DFT results

monoclinic Al4GaP3As2 (Cm, No. 8) by DFT-r2SCAN → calculated largest Eg near the Fermi energy 1.390 eV, calculated highest occupied to lowest unoccupied eigenvalue gap 1.390 eV
monoclinic Mo4S5Se3 (Pm, No. 6) by PET-OMat-S (machine-learned potential) (remark: doubtful: it includes the strain energy of another functional's geometry) → ΔEf -0.78 eV per atom
AgAu3In4N4I4 (C2) by DFT-PBE → ΔEf 0.20 eV per atom
monoclinic SnGeO4 (P2_1/c, No. 14), (010) face, film 9.4 angstroms in thickness by PBE0@PBE → ionization potential (IP) 9.79 eV
SiGe7 (P-42m), neutral Ge vacancy (site 1 of 3), under -1.5% of biaxial strain in the (001) plane, 32-atom cell, Ge-rich by DFT-PBEsol (remark: doubtful: it includes the strain energy of another functional's geometry) → defect formation enthalpy ΔHf 2.25 eV
chalcopyrite copper indium selenide, (110) face, film 4.1 angstroms in thickness by DFT-PBEsol → calculated Eg^dir 1.277 eV; vs experiment: bulk CuInSe2 (tetragonal, I-42d): band gap = 1.01 eV (direct)
hexagonal VTiLa6O12 (P-62m, No. 189) by PET-OMat-S (machine-learned potential) → max. Γ phonon freq. (computed cell) 636.3 cm-1, excess enthalpy over a mechanical mixture of P-62m La3TiO6 and P-62m La3VO6 -23.63 meV/atom
InGa3Al2N6 (Pm) by DFT-r2SCAN → a-axis length 5.566 Å, lattice constant b 3.207 Å, unit cell dimension c 7.885 Å
Na2MgPb (P63/mmc), (10-10) surface, 13.4 Å film by TPSS (remark: doubtful: it includes the strain energy of another functional's geometry) → surface energy per unit area 0.61 J m⁻²
α-cristobalite SiO2 (P41212), (001) surface, 8.8 Å film by PBE+D3(BJ) → ionization potential (IP) 8.09 eV; vs experiment: SiO2 (amorphous): ionisation energy = 9.4 eV
vacancy-ordered double perovskite cesium hexachlorostannate(IV), (110) face, film 14.6 angstroms in thickness by HSE06@PBE → calculated Eg^dir 4.037 eV; vs experiment: bulk Cs2SnCl6 (Fm-3m): optical gap = 4.89 eV (powder, diffuse reflectance)
tetragonal Cd2Cu3Co3N2 (P-4m2, No. 115) by DFT-r2SCAN → density of electronic states g(E) within roughly 0.4 eV on either side of the Fermi level 0.443 states/eV per atom, spin polarization around the Fermi energy -54.30 %, largest atomic spin magnetic moment 1.247 μB